With HSE06 hybrid DFT, we obtain for monoclinic GaAl₃As₂PSb (space group Pm, No. 6) ((001) plane strained biaxially by +1%) a lattice parameter a of 7.118 Å, a cell length b of 4.106 Å, a lattice constant c of 7.032 Å, a density of 3.890 g/cc, a mean nearest-neighbour (NN) spacing of 2.458 Å and a shortest center-to-vertex distance in the As coordination polyhedron of 2.460 Å.

With r2SCAN meta-GGA, we obtain for tetragonal MgSc₂Pd₃ (space group P4/mmm, No. 123) (+1.2% [110] uniaxial strain) a lattice parameter a of 3.291 Å, a lattice constant c of 9.580 Å, a density of 6.938 g/cc, a mean nearest-neighbour (NN) spacing of 2.801 Å, a shortest center-to-vertex distance in the Mg coordination polyhedron of 2.790 Å and a distance from magnesium to the furthest atom in its first coordination sphere of 3.291 Å.

With r2SCAN meta-GGA, we obtain for orthorhombic Ba₂HfOS₃ (space group Immm, No. 71) a lattice parameter a of 4.142 Å, a cell length b of 5.037 Å, a lattice constant c of 16.27 Å, a density of 5.530 g/cc and a mean nearest-neighbour (NN) spacing of 2.595 Å.

Calculations on rhombohedral COTe (space group R3m, No. 160) with HSE06+D3 (remark: doubtful: two programs disagree under rev-vdW-DF2) yield a lattice parameter a of 7.054 Å and a lattice constant c of 6.308 Å.

With r²SCAN+D3(BJ), we obtain for rhombohedral Al₄TeSeS₂ (space group R3m, No. 160) (4 GPa) a lattice parameter a of 3.665 Å, a lattice constant c of 46.40 Å, a density of 3.494 g/cc, a mean nearest-neighbour (NN) spacing of 2.400 Å, a shortest center-to-vertex distance in the Se coordination polyhedron of 2.408 Å and a distance from selenium to the furthest atom in its first coordination sphere of 2.408 Å.

Calculations on rhombohedral AuIrS₂ (space group R-3m, No. 166) with HSE06 hybrid DFT yield a lattice parameter a of 3.591 Å, a lattice constant c of 20.67 Å, a density of 9.784 g/cc and a mean nearest-neighbour (NN) spacing of 2.319 Å.

With DFT (PBEsol), we obtain for tetragonal BaIrGe (space group P4/nmm, No. 129) ((001) plane strained biaxially by +3%) a lattice parameter a of 4.306 Å, a lattice constant c of 8.266 Å, a density of 8.714 g/cc, a mean nearest-neighbour (NN) spacing of 2.776 Å, a shortest center-to-vertex distance in the Ge coordination polyhedron of 2.512 Å and a distance from germanium to the furthest atom in its first coordination sphere of 2.512 Å.

Calculations on rhombohedral BaBi₂Al₂O₇ (space group R32, No. 155) ((0001) plane strained biaxially by -0.75%) with HSE06 hybrid DFT yield a lattice parameter a of 5.483 Å, a lattice constant c of 24.39 Å, a density of 5.658 g/cc, a mean nearest-neighbour (NN) spacing of 1.887 Å, a shortest center-to-vertex distance in the Bi coordination polyhedron of 2.055 Å and a distance from bismuth to the furthest atom in its first coordination sphere of 2.055 Å.

With r2SCAN meta-GGA, we obtain for WSnO4 (space group P213) a lattice parameter a of 7.359 Å, a density of 6.109 g/cc and a mean nearest-neighbour (NN) spacing of 1.841 Å. In experiments on it, a = 7.299 Å.

With r²SCAN+D3(BJ), we obtain for trigonal Zr₂SnS₂Se₄ (space group P3m1, No. 156) (-1.2% [11-20] uniaxial strain) a lattice parameter a of 3.750 Å, a lattice constant c of 18.29 Å, a density of 5.115 g/cc, a mean nearest-neighbour (NN) spacing of 2.632 Å, a shortest center-to-vertex distance in the S coordination polyhedron of 2.559 Å and a distance from sulfur to the furthest atom in its first coordination sphere of 2.610 Å.

With r2SCAN meta-GGA, we obtain for tetragonal Bi₂O₂Se (space group I4/mmm, No. 139) a lattice parameter a of 3.893 Å, a lattice constant c of 12.29 Å, a density of 9.437 g/cc and a mean nearest-neighbour (NN) spacing of 2.513 Å. Experiment gives it a = 3.891, c = 12.213 Å (diffraction).

With r2SCAN meta-GGA, we obtain for BaPd2Ga (space group R-3m) a lattice parameter a of 4.419 Å, a density of 7.376 g/cc and a mean nearest-neighbour (NN) spacing of 2.773 Å.

Calculations on monoclinic SrZrSi₂O₇ (space group C2, No. 5) with r2SCAN meta-GGA yield a lattice parameter a of 7.035 Å, a cell length b of 8.759 Å, a lattice constant c of 4.684 Å, a density of 4.056 g/cc, a mean nearest-neighbour (NN) spacing of 1.734 Å and a β angle of the conventional unit cell of 100.1 °.

With r2SCAN meta-GGA, we obtain for B2AsSb (space group R3m) (+0.8% biaxial strain in the (0001) plane) a lattice parameter a of 3.587 Å, a lattice constant c of 17.43 Å, a density of 5.602 g/cc, a mean nearest-neighbour (NN) spacing of 2.129 Å, a shortest center-to-vertex distance in the As coordination polyhedron of 2.061 Å and a distance from arsenic to the furthest atom in its first coordination sphere of 2.173 Å.

Calculations on hexagonal Sc₃ZnO (space group P6₃/m, No. 176) with r2SCAN meta-GGA yield a lattice parameter a of 6.133 Å, a lattice constant c of 5.135 Å, a density of 4.294 g/cc and a mean nearest-neighbour (NN) spacing of 2.344 Å.

Calculations on tetragonal LaNbO₄ (space group I4₁/a, No. 88) (-1.5% [001] uniaxial strain) with r2SCAN meta-GGA yield a lattice parameter a of 5.425 Å, a lattice constant c of 11.45 Å, a density of 5.830 g/cc, a mean nearest-neighbour (NN) spacing of 1.972 Å, a shortest center-to-vertex distance in the O coordination polyhedron of 1.867 Å and a distance from oxygen to the furthest atom in its first coordination sphere of 1.867 Å. In the lab, unstrained LaNbO4 (monoclinic, C2/c) shows a density of 5.906 g/cm³ (powder, X-ray density, XRD unit cell).

With DFT (PBEsol), we obtain for monoclinic Ni₂AuCu (space group C2/m, No. 12) a lattice parameter a of 5.179 Å, a cell length b of 5.181 Å, a lattice constant c of 3.659 Å, a density of 12.78 g/cc, a mean nearest-neighbour (NN) spacing of 2.588 Å and an average distance from Cu to its 12 nearest neighbors of 2.589 Å.

Calculations on Zn8S7Se (space group P3m1) with r2SCAN meta-GGA yield a lattice parameter a of 3.832 Å, a lattice constant c of 25.10 Å, a density of 4.298 g/cc and a mean nearest-neighbour (NN) spacing of 2.340 Å.

Calculations on Na2InSbI6 (space group R3) with r2SCAN meta-GGA yield a lattice parameter a of 8.012 Å, a lattice constant c of 22.27 Å, a density of 4.200 g/cc, a mean nearest-neighbour (NN) spacing of 3.113 Å and an average distance from I to its 4 nearest neighbors of 3.237 Å.

With r2SCAN meta-GGA, we obtain for orthorhombic GaIn₄P₂As₃ (space group Imm2, No. 44) ((001) plane strained biaxially by +2%) a lattice parameter a of 4.273 Å, a cell length b of 4.283 Å, a lattice constant c of 29.14 Å, a density of 5.080 g/cc, a mean nearest-neighbour (NN) spacing of 2.567 Å and a shortest center-to-vertex distance in the Ga coordination polyhedron of 2.465 Å.

With r2SCAN meta-GGA, we obtain for monoclinic Ag₂B₂TeS₂Se (space group C2, No. 5) ((001) plane strained biaxially by +3.6%) a lattice parameter a of 10.66 Å, a cell length b of 5.666 Å, a lattice constant c of 6.020 Å, a density of 5.495 g/cc, a mean nearest-neighbour (NN) spacing of 2.191 Å and a shortest center-to-vertex distance in the S coordination polyhedron of 1.948 Å.

With r2SCAN meta-GGA, we obtain for orthorhombic Sc₂HfTe₄ (space group Cmmm, No. 65) ((001) plane strained biaxially by +2%) a lattice parameter a of 8.554 Å, a cell length b of 11.78 Å, a lattice constant c of 4.022 Å, a density of 6.382 g/cc, a mean nearest-neighbour (NN) spacing of 2.929 Å and a shortest center-to-vertex distance in the Te coordination polyhedron of 2.920 Å.

Calculations on orthorhombic CuAlSTe (space group I2₁2₁2₁, No. 24) with r2SCAN meta-GGA yield a lattice parameter a of 5.676 Å, a cell length b of 5.689 Å, a lattice constant c of 11.20 Å, a density of 4.594 g/cc and a mean nearest-neighbour (NN) spacing of 2.389 Å.

Calculations on wurtzite BeSe (space group P63mc) with r2SCAN meta-GGA yield a lattice parameter a of 3.643 Å, a lattice constant c of 6.010 Å, a density of 4.231 g/cc, a mean nearest-neighbour (NN) spacing of 2.236 Å, a shortest center-to-vertex distance in the Se coordination polyhedron of 2.236 Å and a distance from selenium to the furthest atom in its first coordination sphere of 2.246 Å. Measurements on BeSe (sphalerite, F-43m) find a density of 4.315 g/cm³.

With r2SCAN meta-GGA, we obtain for monoclinic Li₃H₃I₂ClBr₃ (space group Cm, No. 8) ((001) plane strained biaxially by -0.5%) a lattice parameter a of 7.242 Å, a cell length b of 12.70 Å, a lattice constant c of 7.563 Å, a density of 2.978 g/cc, a mean nearest-neighbour (NN) spacing of 1.997 Å and a shortest center-to-vertex distance in the Br coordination polyhedron of 2.420 Å.

Calculations on rhombohedral Cu₃Se₂ (space group R32, No. 155) with r2SCAN meta-GGA yield a lattice parameter a of 6.262 Å, a lattice constant c of 7.424 Å, a density of 6.887 g/cc, a mean nearest-neighbour (NN) spacing of 2.458 Å and an average distance from Se to its 6 nearest neighbors of 2.483 Å. As measured, Cu3Se2 (umangite, P-421m) has a density of 6.604 g/cm³ (X-ray density).

With HSE06 hybrid DFT, we obtain for YAgOSe (space group R-3m) a lattice parameter a of 3.990 Å, a lattice constant c of 32.45 Å, a density of 6.497 g/cc and a mean nearest-neighbour (NN) spacing of 2.425 Å.

With r2SCAN meta-GGA, we obtain for Bi2O2Te (space group I4/mmm) a lattice parameter a of 3.989 Å, a lattice constant c of 12.79 Å, a density of 9.425 g/cc, a mean nearest-neighbour (NN) spacing of 2.561 Å, a shortest center-to-vertex distance in the O coordination polyhedron of 2.341 Å and a distance from oxygen to the furthest atom in its first coordination sphere of 2.341 Å. When it is measured, a = 3.98, c = 12.7 Å (tetragonal layered).

Calculations on BiInS3 (space group P21/m) (+1.6% biaxial strain in the (010) plane) with r2SCAN meta-GGA yield a lattice parameter a of 6.712 Å, a cell length b of 3.869 Å, a density of 5.269 g/cc, a mean nearest-neighbour (NN) spacing of 2.649 Å, a shortest center-to-vertex distance in the In coordination polyhedron of 2.615 Å and a distance from indium to the furthest atom in its first coordination sphere of 2.693 Å.

Calculations on orthorhombic BeHgZnS₃ (space group Imm2, No. 44) ((100) plane strained biaxially by +0.75%) with r2SCAN meta-GGA yield a lattice parameter a of 3.717 Å, a cell length b of 3.776 Å, a lattice constant c of 16.89 Å, a density of 5.201 g/cc, a mean nearest-neighbour (NN) spacing of 2.285 Å and a shortest center-to-vertex distance in the Hg coordination polyhedron of 2.548 Å.

With r2SCAN meta-GGA, we obtain for tetragonal WPt₂Cu (space group P4/mmm, No. 123) a lattice parameter a of 2.780 Å, a lattice constant c of 7.440 Å, a density of 18.42 g/cc, a mean nearest-neighbour (NN) spacing of 2.690 Å, a shortest center-to-vertex distance in the Cu coordination polyhedron of 2.674 Å and a distance from copper to the furthest atom in its first coordination sphere of 2.780 Å.

With DFT (PBEsol), we obtain for orthorhombic AlTeS (space group Cmcm, No. 63) (4.5 GPa) a lattice parameter a of 3.593 Å, a cell length b of 13.18 Å, a lattice constant c of 5.285 Å, a density of 4.956 g/cc, a mean nearest-neighbour (NN) spacing of 2.485 Å and an average of the 6 shortest interatomic distances from the Al site of 2.580 Å.